hcp Co (P63/mmc) | SevenNet-l3i5 (machine-learned potential) | volume per atom: 10.8 Å³ per atom [experiment: volume = 11.08 Å³/atom (diffraction)]
Sb$_{2}$B$_{2}$P$_{3}$As (P3m1) | OFR2 | near-Fermi-level density of states (DOS, window half-width ≈ 0.2 eV): 0.238 states/eV per atom
La$_{2}$AgPtGa$_{4}$Al$_{8}$ (I4/mmm) | AM05 (remark: doubtful: it includes the strain energy of another functional's geometry) | E$_{form}$: -0.51 eV atom⁻¹
CS$_{14}$ (R$\bar{3}$m), +1.5% biaxial strain in the (0001) plane | rVV10 | volume per atom: 25.9 Å³ per atom [experiment: unstrained CS14 (R-3m): volume = 25.30 Å³/atom (diffraction)]
Ti$_{6}$NiAl (Pm$\bar{3}$) | GGA-PBEsol | compression modulus: 129 GPa
Cu2CaSiSSe3 (Cm) | PET-OMat-S (machine-learned potential) (remark: without LO-TO splitting) | highest Γ-point phonon frequency: 470 cm⁻¹
PuRu (Pm$\bar{3}$m), +2.4% uniaxial strain along [110] | r²SCAN (remark: doubtful) | volume per atom: 19.7 Å³ per atom [experiment: unstrained PuRu (Pm-3m): volume = 19.03 Å³/atom (diffraction)]
RuNi$_{2}$Cu$_{5}$ (C2/m) | GGA-PBEsol | volume per atom: 11.4 Å³ per atom
PtPdV$_{6}$Si$_{4}$ (Pm), -3% uniaxial strain along [010] | HSE | volume per atom: 13.3 Å³ per atom
NiIn2SnO6 (R3) | GGA-PBEsol | E$_{form}$: -1.42 eV atom⁻¹
Mg$_{2}$InBi$_{5}$ (I4/mmm) | PET-OMat-S (machine-learned potential) (remark: doubtful: it relaxed to a cell whose proportions differ from the given one's by over 8%) | elastic stiffness c44: 5.48 GPa | Poisson's ratio from the Hill-averaged bulk and shear moduli: 0.453 | longitudinal sound velocity v$_{l}$ (polycrystalline): 2.391 km s⁻¹ | v$_{t}$ (polycrystal): 0.702 km s⁻¹ | Debye temperature from elastic constants: 77.22 K
TiMnTe$_{4}$ (C2/m), +1.6% biaxial strain in the (100) plane | HSE | total magnetic moment per atom: 0.55 μ_B/atom
SnCaN2 (P4/nmm, No. 129), using the CaZrN2 cell parameters | r2SCANh | calculated minimum direct energy gap: 2.192 eV | median of the energy distribution of optical transitions: 6.778 eV [experiment: unstrained SnCaN2 (R-3m): band gap = 2.3 eV (UV-vis diffuse reflectance)]
Ag$_{5}$Ga$_{3}$ (C2/m) | HSE | volume per atom: 17.3 Å³ per atom
KLiMnCl6 (P312) | r²SCAN (remark: doubtful) | unit-cell edge length c: 6.863 angstrom
CsKNaP (P-3m1) | GGA-PBEsol | G$_{H}$: 7.25 GPa | E$_{Hill}$: 17.61 GPa | elastic stiffness c11: 33.37 GPa | elastic stiffness c12: 11.17 GPa | elastic stiffness c13: 8.20 GPa